MgAuP (P63/mmc); TM; V/N: 17.7 Å³ per atom
ordered NiVSi₁.₅Ge₀.₅ (P4mm); r²SCAN; V/N: 12.2 Å³ per atom
ordered Ge₀.₅Sn₀.₅STe (P-3m1); rev-vdW-DF2; V/N: 25.5 Å³ per atom
LaAgGa₂Al (I-4m2); LAK; V/N: 21.5 Å³ per atom
scrutinyite (plumbic oxide); PBEsol; V/N: 13.7 Å³ per atom [observed: volume 13.49 Å³/atom (diffraction)]
InNi₅ (P-62m); SevenNet-0 (machine-learned potential); V/N: 12.2 Å³ per atom
hexagonal lanthanum oxysulphide, under uniaxial strain of -1% in the [1-100] direction; LDA; V/N: 18.9 Å³ per atom [observed: unstrained La2O2S (P-3m1): volume 19.70 Å³/atom (diffraction)]
C₆H₁₁NO₅ (P1), P = 4 GPa; r2SCAN+D3(BJ); V/N: 6.9 Å³ per atom [observed: C6H11NO5 (P1) at ambient pressure: volume 8.15 Å³/atom (150 K, diffraction)]
RbInI₄O₁₂ (C2), +1% isotropic strain within the (001) plane; PBEsol; V/N: 17.3 Å³ per atom
LiAlSnSe₄ (I-4); HSE06; V/N: 26.9 Å³ per atom
Co4PtFe (Pmm2); EAM (force field); V/N: 11.7 Å³ per atom
tungsten monocarbide (F-43m); r²SCAN; V/N: 12.9 Å³ per atom [observed: WC (P-6m2): volume 10.38 Å³/atom (300 K, diffraction)]